* InSc2AlSb4 in R3m, #160: GAM volume 36 Å3/atom
* NaKSe in P4/nmm: PET-OMat-S (machine-learned potential) lowest q = 0 optical phonon frequency ν_opt (minus sign if imaginary) -73.01 cm^-1
* Ir10NiAg in I4/mmm, #139: TM formation enthalpy 0.1 eV/atom
* Pd2PtSn in P4/mmm, #123: DFT-PBEsol C13 154.5 GPa, C33 267.9 GPa, C44 87.82 GPa, VRH Poisson's ratio 0.337, polycrystalline P-wave velocity 4.588 km s⁻¹, polycrystalline transverse sound velocity 2.272 km s⁻¹
* HgHfO3 in R-3c, #167: r²SCAN+rVV10 m_h* (harmonic average over directions) 3.462 m₀
* Zn4SSe3 in I-42m: MGGAC calculated E_gap 2.8 eV
* SrMg2As2 in P-3m1, +3% uniaxial strain along [0001]: TASK calculated E_gap 2.5 eV
* Ba2CuZn in R3m, #160, at 1.5 GPa: DFT-r2SCAN (remark: without LO-TO splitting) ω_max(Γ) 152 cm^-1
* SrBi2S6 in P-31m, #162, uniaxial strain ε = +2% along [1-100]: DFT-PBEsol (remark: without LO-TO splitting) ω_max(Γ) 288 cm^-1
* Li3NbS3Te in R3m, #160, (0001) in-plane biaxial strain of -2%: PET-OMat-S (machine-learned potential) volume 29 Å3/atom
* SiP in C2/m, #12, uniaxial strain ε = +3% along [010]: r²SCAN+D3(BJ) longest P bond length in the first coordination shell 2.297 Å, average lateral strain -1.007 %
* ZrRuRhZn in Pmmm, #47: rev-vdW-DF2 density of states N(E) averaged over approximately E_F ± 0.2 eV 0.584 states/eV per atom, mean Fermi velocity ⟨v_F⟩ 3.849 10⁵ m/s
* WTi5 in C2/m: PET-OMat-S (machine-learned potential) volume 17 Å3/atom
* MoRu2Co in P4/mmm, #123, in the unit cell of TaRu2Co: DFT (LDA) net magnetic moment μ 0.0 μB/atom
* WV3N4 in Pmm2, #25: MACE-MPA-0 (machine-learned potential) (remark: without LO-TO splitting) ω_max(Γ) 451 cm^-1
* CdTe in R3m, #160: PET-OMat-S (machine-learned potential) volume 36 Å3/atom [measured: CdTe (F-43m): volume 34.01 Å³/atom (diffraction)]
* HfZr3Pd2 in P4mm, at 2 GPa: SevenNet-0 (machine-learned potential) (remark: without LO-TO splitting) ω_max(Γ) 206 cm^-1
* MgPtPdAl in F-43m: DFT-HSE06 calculated E_gap 0.0 eV
* CV2 in P-3m1, #164, uniaxial strain ε = -2.4% along [11-20]: HISS (remark: without LO-TO splitting) ω_max(Γ) 751 cm^-1
* SrPtSi3 in I4mm, #107: DFT-r2SCAN ρ(300 K) 23 micro-ohm cm
* CsLiH4N2 in Pm, #6: DFT-HSE06 calculated E_gap 3.7 eV
* TiNb5W2Al4 in I4mm, #107, sheared by +2.4% between the [110] and [001] axes: DFT-HSE06 calculated E_gap 0.0 eV
* TaNbWRu in P4mm, #99: DFT-r2SCAN formation enthalpy -0.3 eV/atom
* CsYTeSe in R3m, #160: PET-MAD-S 1.6 (machine-learned potential) compression modulus 32 GPa